Task: estimate the GGA-PBEsol result for LiCu$_3$S$_8$ (#148).
Answer: atomic volume 16 Å3/atom

Task: estimate the GGA-PBEsol result for Li$_3$Ti$_2$O$_5$ (#12).
Answer: atomic volume 9 Å3/atom

Task: estimate the r²SCAN result for RaPbW$_2$O$_8$ (#82).
Answer: atomic volume 16 Å3/atom

Task: estimate the GGA-PBEsol result for CsZnAlS$_3$ (#38).
Answer: atomic volume 24 Å3/atom

Task: estimate the GGA-PBEsol result for CoCuSi$_4$ (#123).
Answer: atomic volume 13 Å3/atom

Q: What does GGA-PBEsol give for MoCoP (#129)?
A: The atomic volume is 12 Å3/atom.

Task: estimate the r2SCAN+rVV10 result for ThAsTe$_2$ (#63).
Answer: atomic volume 29 Å3/atom

Q: What does r²SCAN give for AcAlSi (#109)?
A: The atomic volume is 25 Å3/atom.

Q: What does GGA-PBEsol give for Mg$_2$Pt$_5$Zn$_3$ (#47)?
A: The atomic volume is 14 Å3/atom.

Q: What does GGA-PBEsol give for BaCuSb (#187)?
A: The atomic volume is 28 Å3/atom.

Q: What does r2SCAN+D4 give for AlSCl$_7$ (#160)?
A: The atomic volume is 30 Å3/atom.

Task: estimate the r²SCAN result for Zr(SeO$_3$)$_2$ (#147).
Answer: atomic volume 16 Å3/atom

Q: What does r²SCAN give for KHf$_3$N$_4$ (#166)?
A: The atomic volume is 13 Å3/atom.

Task: estimate the GGA-PBEsol result for CaGeSb$_2$ (#123).
Answer: atomic volume 24 Å3/atom

Task: estimate the r²SCAN result for CaAu (Cmcm).
Answer: atomic volume 25 Å3/atom

Q: What does GGA-PBE give for PdPb2 (Pa-3)?
A: The atomic volume is 27 Å3/atom.
Measurements on PdPb2 (I4/mcm) find a volume of 22.95 Å³/atom (diffraction).